{"compound": "barium titanium telluride BaTiTe3", "space_group": "No. 194", "method": "SevenNet-l3i5 (machine-learned potential)", "C44 [GPa]": 4.86, "Voigt-Reuss-Hill Poisson ratio ν_VRH": 0.404, "longitudinal acoustic velocity (polycrystalline average) [km/s]": 2.849, "polycrystalline shear wave velocity [km/s]": 1.142, "θ_D from elastic constants [K]": 122.1}
{"compound": "tantalum tungsten molybdenum arsenide TaWMo2As4", "space_group": "No. 25", "system": "with the lattice vectors of TaWMo2P4", "method": "DFT-r2SCAN", "mean density of states in a window of roughly ±0.2 eV centred on E_F [states/eV per atom]": 0.418}
{"compound": "ordered Hf0.5Zr0.5O2", "space_group": "No. 115", "system": "(001) plane strained biaxially by +1%", "method": "DFT-PBE", "lowest optical phonon frequency at Γ (imaginary shown as negative) [cm^-1]": -25.60, "average ε_∞": 5.274}
{"compound": "Ge2O5V2", "space_group": "No. 164", "method": "LDA (VWN)", "mean density of states in a window of roughly ±0.2 eV centred on E_F [states/eV per atom]": 0.441, "spin polarization near the Fermi level [%]": 58.22, "maximum local spin moment [Bohr magnetons]": 0.966}
{"compound": "ordered Ga0.4Al0.6P0.8As0.2", "space_group": "No. 160", "method": "DFT-PBEsol", "K_0 [GPa]": 83}
{"compound": "C2SiZr", "space_group": "No. 156", "method": "SevenNet-0 (machine-learned potential)", "G_VRH [GPa]": 60.21, "isotropic Young's modulus in the Voigt–Reuss–Hill (VRH) scheme [GPa]": 164.0, "C11 [GPa]": 298.9, "C12 [GPa]": 140.3, "C13 [GPa]": 146.2, "C33 [GPa]": 316.6}
{"compound": "Hg3SeTe2", "space_group": "No. 164", "method": "DFT-PBEsol", "lattice constant a [Å]": 4.172, "lattice parameter c [Å]": 10.24, "density [g/cc]": 10.07, "average distance from each atom to its closest neighbor [Å]": 2.928}
{"compound": "CsCl-type RuTi", "system": "at 6 GPa", "lab value": "RuTi (Pm-3m) at ambient pressure: volume 14.42 Å³/atom (diffraction)", "method": "MACE-MPA-0 (machine-learned potential)", "mean atomic volume [Å³/atom]": 14.2}
{"compound": "Ag2Pb", "space_group": "Fm-3m", "method": "DFT-PBEsol", "average band velocity magnitude at E_F [10⁵ m/s]": 10.45, "C11 [GPa]": 55.55, "C12 [GPa]": 64.01, "C44 [GPa]": -8.19, "ħω_p (directional average) [eV]": 7.037, "direction-averaged ρλ [10⁻¹⁶ Ω m²]": 10.64}
{"compound": "thenardite (disodium sulfate)", "system": "[100] axis strained uniaxially by +3%", "lab value": "Na2SO4 (oF56, Fddd): a = 5.86 Å (on the paper's own axes); unstrained Na2SO4 (orthorhombic, Fddd): density 2.663 g/cm³", "method": "DFT (LDA)", "lattice constant a [Å]": 5.935, "lattice constant b [Å]": 9.468, "lattice parameter c [Å]": 12.01, "density [g/cc]": 2.797, "average distance from each atom to its closest neighbor [Å]": 1.709, "minimum distance from Na to its nearest neighbors [Å]": 2.269}
{"compound": "strontium zinc fluoride SrZnF4", "space_group": "No. 123", "method": "DFT-PBEsol", "remark": "without LO-TO splitting", "ω_max(Γ) [cm^-1]": 421}
{"compound": "bcc elemental iron", "system": "[110] axis strained uniaxially by +2.25%", "lab value": "unstrained Fe (Im-3m): ordered moment 2.2 μB (for Fe, neutron scattering)", "method": "DFT (LDA)", "DOS at E_F [states/eV per atom]": 1.016, "average band velocity magnitude at E_F [10⁵ m/s]": 4.188, "spin polarization near the Fermi level [%]": 33.81, "maximum local spin moment [Bohr magnetons]": 1.938, "σ (uniaxial, tension positive) [GPa]": 6.952}
{"compound": "ordered Zn0.5Hg0.5Se0.5Te0.5", "space_group": "No. 160", "system": "(10-10) biaxial strain, ε_∥ = -4.5%, ε_⊥ = 0", "method": "PET-MAD-S 1.6 (machine-learned potential)", "E_strain [meV/atom]": 44.10, "average in-plane stress (σ_xx + σ_yy)/2 (tensile > 0) [GPa]": -5.746}
{"compound": "intermetallic CoCu3Al5", "space_group": "No. 10", "system": "at 2 GPa", "method": "PW91", "net magnetic moment μ [Bohr magnetons per atom]": 0.04}
{"compound": "barium zirconium titanium oxide BaZrTi2O7", "space_group": "No. 74", "method": "DFT-PBEsol", "CBM effective mass [m_0]": 0.85}
{"compound": "barium magnesium hafnium antimonide Ba3Mg2Hf3Sb10", "space_group": "No. 38", "method": "DFT-PBE", "mean atomic volume [Å³/atom]": 28.3}
{"compound": "cadmium cobalt oxide CdCoO2", "space_group": "No. 115", "system": "+1% axial strain along [110] at fixed cross-section", "method": "DFT-PBE", "remark": "doubtful", "mean density of states in a window of roughly ±0.4 eV centred on E_F [states/eV per atom]": 0.336}
{"compound": "argutite (germanium(IV) oxide)", "lab value": "band gap 4.68 eV (rutile)", "method": "GW (G₀W₀@PBE)", "calculated energy gap [eV]": 3.05}
{"compound": "SnO (tin(II) oxide)", "space_group": "No. 31", "system": "(010) plane strained biaxially by -1%", "method": "rVV10", "CBM effective mass [m_0]": 0.33}
{"compound": "intermetallic GaAl2", "space_group": "No. 139", "method": "MS2", "mean atomic volume [Å³/atom]": 16.6}
{"compound": "NbW2CN2", "space_group": "Cm", "system": "+0.75% biaxial strain in the (001) plane", "method": "DFT-PBE", "mean density of states in a window of roughly ±0.2 eV centred on E_F [states/eV per atom]": 0.307}
{"compound": "CdS (cadmium monosulfide)", "space_group": "No. 186", "system": "with the lattice vectors of CdSe", "lab value": "unstrained CdS (hexagonal, P63mc): C33 93.8 GPa (single crystal, constant electric field), Poisson's ratio 0.38 (polycrystal, 293 K); unstrained CdS (hexagonal, class 6mm, P63mc): transverse speed of sound 1800 m/s, or 1.8 km/s (piezoelectrically stiffened shear mode v4D); unstrained CdS (wurtzite, P63mc): C44 15.04 GPa, longitudinal speed of sound 4.24 km/s, Debye temperature 219 K (0 K)", "method": "DFT-PBEsol", "C33 [GPa]": 65.94, "C44 [GPa]": 17.58, "Voigt-Reuss-Hill Poisson ratio ν_VRH": 0.245, "longitudinal acoustic velocity (polycrystalline average) [km/s]": 3.705, "polycrystalline shear wave velocity [km/s]": 2.152, "θ_D from elastic constants [K]": 234.1}
{"compound": "CrGeTe3 (chromium germanium tritelluride)", "system": "2D sheet, under an in-plane biaxial strain of -1.2%", "method": "DFT-PBEsol", "conduction band minimum below the vacuum level [eV]": 4.68}
{"compound": "K2TaNbSe6", "space_group": "Pmm2", "method": "DFT-PBEsol", "remark": "doubtful", "mean density of states in a window of roughly ±0.2 eV centred on E_F [states/eV per atom]": 0.243}
{"compound": "ZrTi3N4", "space_group": "C2/m", "method": "DFT-PBEsol", "mean density of states in a window of roughly ±0.2 eV centred on E_F [states/eV per atom]": 0.400}
{"compound": "cubic Laves phase Au2Pb", "system": "(001) plane strained biaxially by +1.6%", "method": "DFT-PBEsol", "remark": "doubtful: the k-mesh, or the interpolation on it, may be too coarse; without LO-TO splitting", "ω_max(Γ) [cm^-1]": 181}
{"compound": "ordered In0.25Ga0.75As0.5Sb0.5", "space_group": "No. 156", "system": "(0001) plane strained biaxially by +2.4%", "method": "DFT-PBE", "lowest optical phonon frequency at Γ (imaginary shown as negative) [cm^-1]": 31.80}
{"compound": "ZrSnS2Se2", "system": "sheet", "method": "DFT-HSE06", "remark": "doubtful: so small a gap may close between the k-points", "calculated energy gap [eV]": 0.03}
{"compound": "barium titanium tin oxide Ba2TiSnO6", "space_group": "No. 123", "system": "(100) plane strained biaxially by +0.8%", "method": "DFT-PBEsol", "calculated direct gap E_g,dir [eV]": 2.048}
{"compound": "tetragonal perovskite O3PbV", "system": "(110) plane strained biaxially by +1.6%", "method": "DFT-PBEsol", "net magnetic moment μ [Bohr magnetons per atom]": 0.20}
{"compound": "intermetallic Zr3Mo3Bi2", "space_group": "No. 155", "method": "DFT-PBE", "mean density of states in a window of roughly ±0.2 eV centred on E_F [states/eV per atom]": 0.631}
{"compound": "AlO3Sb", "space_group": "No. 99", "system": "at 2 GPa", "method": "rev-vdW-DF2", "lattice constant a [Å]": 3.584, "lattice parameter c [Å]": 4.410, "density [g/cc]": 5.767, "average distance from each atom to its closest neighbor [Å]": 1.907, "minimum distance from O to its nearest neighbors [Å]": 1.766, "longest center-to-vertex distance in the O coordination polyhedron [Å]": 1.876}